First-principles data

According to r²SCAN, tetragonal intermetallic NiPd4Cu5 (space group P4/mmm, #123) has an atomic volume of 13 Å³ per atom.
At the r²SCAN level, Zr2Co2Pd (space group P4/mbm) shows an atomic volume of 16 Å³ per atom.
At the r2SCAN+rVV10 level, Sn4AsSeS2 (space group P2/m) shows an atomic volume of 24 Å³ per atom.
At the r2SCAN+U level, trigonal Rb3ZnNi2F9 (rubidium zinc nickel fluoride) (space group P-3m1, #164) shows an atomic volume of 14 Å³ per atom.
According to r2SCAN+rVV10, triclinic C12H15ClO3 (space group P-1, #2) has an atomic volume of 9 Å³ per atom.
At the r²SCAN level, orthorhombic SrYSi3 (strontium yttrium silicide) (space group Cmcm, #63) shows an atomic volume of 22 Å³ per atom.
At the r²SCAN level, tetragonal intermetallic Ta2VMo (space group P4/mmm, #123) shows an atomic volume of 16 Å³ per atom.
According to r²SCAN, monoclinic KSi2P3 (space group C2/c, #15) has an atomic volume of 23 Å³ per atom. In experiments on it, the volume is 22.44 Å³/atom (296 K, diffraction).
According to r²SCAN, rhombohedral Sm6WO12 (samarium tungsten oxide) (space group R-3, #148) has an atomic volume of 15 Å³ per atom.
At the r²SCAN level, monoclinic BaZrSi2O7 (space group C2, #5) shows an atomic volume of 13 Å³ per atom.
At the r²SCAN level, monoclinic intermetallic Ca3Zn2In4 (space group C2/m, #12) shows an atomic volume of 25 Å³ per atom.
At the r²SCAN level, orthorhombic intermetallic NpPt (space group Cmcm, #63) shows an atomic volume of 23 Å³ per atom.